hexagonal-diamond Ge, +1.5% equibiaxial strain in (0001), other strain components zero; GFN1-xTB (tight binding); lowest ω_opt(Γ) (< 0 if imaginary): 50.96 1/cm
GaCsOTe (space group Pmm2, #25); PBEsol; volume per atom: 28.8 Å³ per atom
beta-quartz GeO₂; PBEsol; volume per atom: 16.4 Å³ per atom; vs expt.: GeO2 (P42/mnm): volume 9.23 Å³/atom (diffraction)
ZrTi2N2O (space group I4mm); MACE-MPA-0 (machine-learned potential); volume per atom: 10.8 Å³ per atom
MgNaAs (space group P4/nmm, #129), uniaxial strain ∥ [001]: +0.75%; LDA+SOC; calculated minimum direct band gap: 0.676 eV
Cs2SeBr6 (space group Fm-3m); HSE06@PBE; calculated minimum direct band gap: 3.140 eV
PbSe (space group Cmcm, #63), uniaxial strain ∥ [100]: +2.4%; rev-vdW-DF2; volume per atom: 29.0 Å³ per atom; vs expt.: unstrained PbSe (Fm-3m): volume 28.45 Å³/atom (120 K, diffraction)
CsF (space group Fm3̄m, #225), with the lattice vectors of TlF; LDA; effective mass of electrons: 0.51 m_0